At the PBEsol level, Cr2WVN2 (P4mm, tetragonal) (remark: doubtful) shows an electronic density of states near the Fermi level (within about 0.2 eV) of 0.473 states/eV per atom.

At the r2SCAN+D3(BJ) level, ordered WSe0.5Te1.5 (P-3m1, trigonal) shows a calculated electronic band gap of 0.54 eV.

According to PBEsol, Mo3Hf2SiCN3 (Imm2, orthorhombic) has an average volume per atom of 12.5 Å³/atom.

According to MACE-MPA-0 (machine-learned potential), PtLaSi (I4_1md, tetragonal) has a ΔE_f of -1.16 eV per atom.

Measurements on LaCoAl4 (Pmma) find a volume of 18.40 Å³/atom (diffraction). At the MACE-MPA-0 (machine-learned potential) level, LaCoAl4 (Pmma) shows an average volume per atom of 18.2 Å³/atom.

At the LDA level, SnOS (P2_13, cubic) shows an average volume per atom of 15.3 Å³/atom.

At the MS2 level, Ag (metallic silver) (R-3m, rhombohedral) shows an electronic density of states near the Fermi level (within about 0.2 eV) of 0.282 states/eV per atom and a Fermi-surface average of v_F of 12.91 10⁵ m/s.

At the PBEsol level, Mn5Zr5Si6 (P31m, trigonal) (remark: doubtful: it includes the strain energy of another functional's geometry) shows a ΔE_f of -0.52 eV per atom.